crystal & symmetry & case & theory & result & observed \\
\hline
NiAsSe & P2$_{1}$3 & under 16 GPa pressure & rSCAN & V/N 14.8 Å³ per atom & NiAsSe (P213) at ambient pressure: volume = 16.66 Å³/atom (diffraction) \\
antiperovskite SnCa$_{3}$O & Pm$\bar{3}$m & (001) biaxial strain, ε = +0.75% & optB86b-vdW & total energy per atom referenced to zero strain 0.843 meV/atom; average of the two in-plane principal stresses (tension taken as positive) 0.941 GPa & - \\
AlSc$_{4}$N$_{5}$ & I4/mmm & - & PET-MAD-S 1.6+D3(BJ) (machine-learned potential) & V/N 10.6 Å³ per atom & - \\
Cd$_{2}$I$_{3}$Cl & R$\bar{3}$m & (0001) biaxial strain, ε = +1.6% & PBE+D3(BJ) & conduction-band effective mass 0.47 m_e & - \\
NbWCN & Pm & - & DFT-LDA & average DOS within approximately ±0.2 eV of the Fermi level 0.503 states/eV per atom & - \\
Ga3AlN4 & Pm & +3% shear strain between [010] and [001] & DFT-LDA & conduction-band effective mass 0.21 m_e & - \\
InScO$_{3}$ & R32 & - & DFT (PBEsol) & Hill-averaged shear modulus G$_{H}$ 69.95 GPa; E$_{VRH}$ 185.4 GPa; elastic modulus C$_{11}$ 294.7 GPa; elastic modulus C$_{12}$ 154.4 GPa; elastic modulus C$_{13}$ 120.5 GPa & - \\
PbO & - & sheet & DFT (r2SCAN) & softest optical mode frequency at q = 0 (negative if unstable) 57.86 cm⁻¹ & - \\
Mo$_{2}$STe$_{3}$ & P3m1 & (0001) biaxial strain, ε = +1% & GLLB-SC & calculated minimum direct band gap 0.502 eV & - \\
δ3-MoN & - & +2.25% strain along [0001], no Poisson relaxation & DFT (PBE) & average DOS within approximately ±0.4 eV of the Fermi level 0.433 states/eV per atom; longitudinal stress in uniaxial tension (+) or compression (−) 15.36 GPa & - \\
NbTiSiGe & Pmmm & - & DFT (PBEsol) & V/N 15.5 Å³ per atom & - \\
Co$_{6}$MgGe$_{6}$ & P6/mmm & (10$\bar{1}$0) biaxial strain, ε = -0.5% & DFT (PBEsol) & unit cell dimension c 7.586 Å; crystal density 8.264 g/cm^3; average nearest-neighbor distance 2.407 Å; distance from germanium to the closest atom in its first coordination shell 2.379 Å; d$_{max}$ from Ge to its first coordination shell 2.586 Å; (10$\bar{1}$0) out-of-plane strain 0.318 % & unstrained Co6MgGe6 (P6/mmm): a = 5.071, c = 7.745 Å (diffraction) \\
Zn$_{4}$SSe$_{2}$Te & Pmm2 & - & DFT (PBE) & conduction-band effective mass 0.11 m_e & - \\
NbV$_{4}$C$_{5}$ & I4/mmm & - & PW91 & average DOS within approximately ±0.2 eV of the Fermi level 0.566 states/eV per atom & - \\
GaAlY$_{6}$N$_{8}$ & C2/m & using the Y$_{6}$ScGaN$_{8}$ cell parameters & DFT (PBE) & calculated band gap E$_{g}$ 0.66 eV & - \\
ScLiAg$_{2}$Cl$_{6}$ & Fm$\bar{3}$m & under 4.5 GPa pressure & TASK & calculated minimum direct band gap 3.761 eV & - \\